Within MACE-MPA-0 (machine-learned potential), Lu3CuS3Te2 [P-62m] (-1.5% biaxial strain in the (10-10) plane) is found to have a V/N of 35.8 Å³ per atom.
Within GGA-PBE, trigonal WTaN2 [P-3m1] is found to have a calculated density of 15.48 g cm⁻³, a mean nearest-neighbour distance of 2.209 Å, a cell parameter a of 2.884 Å, a c of 5.848 Å and a mean distance d_avg of the 6 nearest atoms from the Ta site of 2.230 Å.
Within GGA-PBE, monoclinic BaPSe3 [P2_1/c] (+0.8% strain applied along the [001] axis) is found to have a V/N of 30.2 Å³ per atom. Experiment gives unstrained BaPSe3 (P21/c) a volume of 28.68 Å³/atom (diffraction).
tetragonal AgAuPd2In8 [P422] was studied in GGA-PBEsol, where its calculated density equals 9.575 g cm⁻³, its mean nearest-neighbour distance equals 2.849 Å, its cell parameter a equals 6.664 Å, its c equals 5.608 Å and its mean distance d_avg of the 10 nearest atoms from the Pd site equals 2.863 Å.